According to PBEsol, AgCuAl2 (R3m) (remark: without LO-TO splitting) has a highest phonon wavenumber at q = 0 (without LO–TO splitting) of 337 1/cm. According to SevenNet-0+D3(BJ) (machine-learned potential), zinc-blende boron nitride (remark: without LO-TO splitting) has a highest phonon wavenumber at q = 0 (without LO–TO splitting) of 815 1/cm. Experiment gives it a highest zone-centre phonon of 1056 cm⁻¹ (zinc blende (cubic), Raman scattering). According to PBEsol, CsCl-type nickel monoaluminide (remark: without LO-TO splitting) has a highest phonon wavenumber at q = 0 (without LO–TO splitting) of 303 1/cm. According to PBEsol, C3NbTa2 (I4/mmm) (remark: without LO-TO splitting) has a highest phonon wavenumber at q = 0 (without LO–TO splitting) of 644 1/cm. According to PBEsol, InGa2AlP4 (P-4m2) (remark: without LO-TO splitting) has a highest phonon wavenumber at q = 0 (without LO–TO splitting) of 437 1/cm. According to PBEsol, Mo2Nb (P-3m1) (remark: without LO-TO splitting) has a highest phonon wavenumber at q = 0 (without LO–TO splitting) of 239 1/cm. At the PET-OMAD-S (machine-learned potential) level, calcite-type scandium orthoborate (R-3c) (remark: without LO-TO splitting) shows a highest phonon wavenumber at q = 0 (without LO–TO splitting) of 1206 1/cm. At the PBEsol level, hexagonal hafnium diboride (remark: without LO-TO splitting) shows a highest phonon wavenumber at q = 0 (without LO–TO splitting) of 824 1/cm. At the PBEsol level, RbLaS2 (R-3m) (remark: without LO-TO splitting) shows a highest phonon wavenumber at q = 0 (without LO–TO splitting) of 238 1/cm. At the PBEsol level, hexagonal zinc(II) sulfide ((0001) plane strained biaxially by +1.5%) (remark: without LO-TO splitting) shows a highest phonon wavenumber at q = 0 (without LO–TO splitting) of 334 1/cm. Experiment gives unstrained ZnS (F-43m) a highest zone-centre phonon of 276.9 cm⁻¹ (inelastic neutron scattering at room temperature). According to PBEsol, β-elemental tin (I41/amd) ((001) plane strained biaxially by -2.4%) (remark: without LO-TO splitting) has a highest phonon wavenumber at q = 0 (without LO–TO splitting) of 150 1/cm. As measured, unstrained Sn (beta-Sn, body-centred tetragonal, I41/amd) has a highest zone-centre phonon of 125.1 cm⁻¹ (300 K, Raman scattering). At the PBEsol level, Mo3Nb (Cmmm) (remark: without LO-TO splitting) shows a highest phonon wavenumber at q = 0 (without LO–TO splitting) of 262 1/cm. At the PBEsol level, rock-salt barium monosulfide (remark: without LO-TO splitting) shows a highest phonon wavenumber at q = 0 (without LO–TO splitting) of 145 1/cm. In the lab, it shows a highest zone-centre phonon of 150 cm⁻¹ (infrared reflection TO mode). According to PET-OMat-S (machine-learned potential), TiGa2 (P6/mmm) (remark: without LO-TO splitting) has a highest phonon wavenumber at q = 0 (without LO–TO splitting) of 220 1/cm. According to PBEsol, GaN2Y (P3m1) (remark: without LO-TO splitting) has a highest phonon wavenumber at q = 0 (without LO–TO splitting) of 630 1/cm. According to PET-OMat-S (machine-learned potential), N2TaV (P-6m2) (remark: without LO-TO splitting) has a highest phonon wavenumber at q = 0 (without LO–TO splitting) of 629 1/cm.